First-principles data

| crystal | space group | case | method | remark | average volume per atom [Å³ per atom] | experimental value |
|---|---|---|---|---|---|---|
| Zn4InMnO7 | P63/mmc | - | PBE+U | - | 12.4 | - |
| SnHfS2Se2 | No. 164 | - | PBE+D3(BJ) | - | 23.3 | - |
| ordered AlP0.5As0.5 | No. 160 | (0001) plane strained biaxially by -1.2% | PET-OMat-S (machine-learned potential) | - | 21.8 | - |
| L12 Ni3Ge | No. 221 | - | MS2 | - | 10.9 | - |
| SiGe | R-3m | - | PBEsol | - | 21.3 | - |
| FeCoB2 | No. 11 | uniaxial [100] strain of +3% | PET-OMat-S (machine-learned potential) | - | 7.9 | - |
| TiSSe | P-6m2 | - | PBE+D3(BJ) | - | 19.7 | - |
| Na2AgBiSb2 | No. 115 | - | PBEsol | - | 28.4 | - |
| FePtNi2 | P2/m | - | PBEsol | - | 12.0 | - |
| Mo | Fm-3m | - | PBEsol | - | 15.5 | Mo (Im-3m): volume = 15.58 Å³/atom (diffraction) |
| TiTa2NbC4 | No. 10 | (001) plane strained biaxially by +1.5% | PET-MAD-S 1.6 (machine-learned potential) | - | 11.1 | - |
| NaH2OCl | No. 63 | under an applied pressure of 4.5 GPa | PET-OMat-S (machine-learned potential) | - | 12.4 | - |
| Hf4Cr2BN | P-3m1 | - | MACE-MPA-0 (machine-learned potential) | - | 15.8 | - |
| Ba2Sb2O5 | No. 14 | (001) plane strained biaxially by +2% | r²SCAN | - | 18.4 | - |
| Ge2SbGaTe5 | No. 156 | - | LDA | - | 26.7 | - |
| Sn4GeSi7 | No. 8 | - | LDA | - | 23.8 | - |
| TiVO4 | No. 65 | (100) plane strained biaxially by +1.2% | PET-OMat-S (machine-learned potential) | - | 10.7 | - |
| InGaNSb | R3m | - | PBE | - | 22.5 | - |
| ordered ZnS0.8Se0.2 | No. 160 | - | PET-OMat-S (machine-learned potential) | - | 20.9 | - |
| FeB-type YNi | Pnma | - | PET-OMat-S (machine-learned potential) | - | 20.2 | volume = 20.34 Å³/atom (diffraction) |
| ZrNbCSi | No. 160 | - | optB88-vdW | - | 15.4 | - |
| 2H-zinc selenide | - | initial structure: wurtzite | rSCAN | - | 22.7 | volume = 22.39 Å³/atom (diffraction) |
| GaAl2N3 | No. 156 | - | r²SCAN | - | 10.9 | - |
| LiInBr4 | No. 156 | - | PBE+D3(BJ) | - | 25.5 | - |
| ordered Ge0.25Si0.75 | No. 44 | (010) plane strained biaxially by +0.5% | Tersoff (force field) | - | 20.8 | - |
| Ni3Ag3Al2 | Pmm2 | -2% biaxial strain in the (001) plane | PBE | - | 14.0 | - |
| Sc3InO6 | No. 7 | - | PBEsol | - | 11.5 | - |
| Pb6S3Se2Te | No. 123 | under an applied pressure of 1 GPa | PET-OMAD-S (machine-learned potential) | - | 27.6 | - |
| ScCuCo2S4 | No. 123 | - | SCAN | doubtful | 15.9 | - |
| NbReS2Se2 | No. 187 | uniaxial [1-100] strain of -2% | r2SCAN+D3(BJ) | - | 19.8 | - |
| rock salt cesium chloride | No. 225 | uniaxial [111] strain of +0.5% | CHGNet 0.3.0 (machine-learned potential) | - | 45.2 | unstrained CsCl (Fm-3m): volume = 43.24 Å³/atom (diffraction) |
| InGaAl2N4 | No. 111 | (100) plane strained biaxially by +3% | LDA | - | 11.8 | - |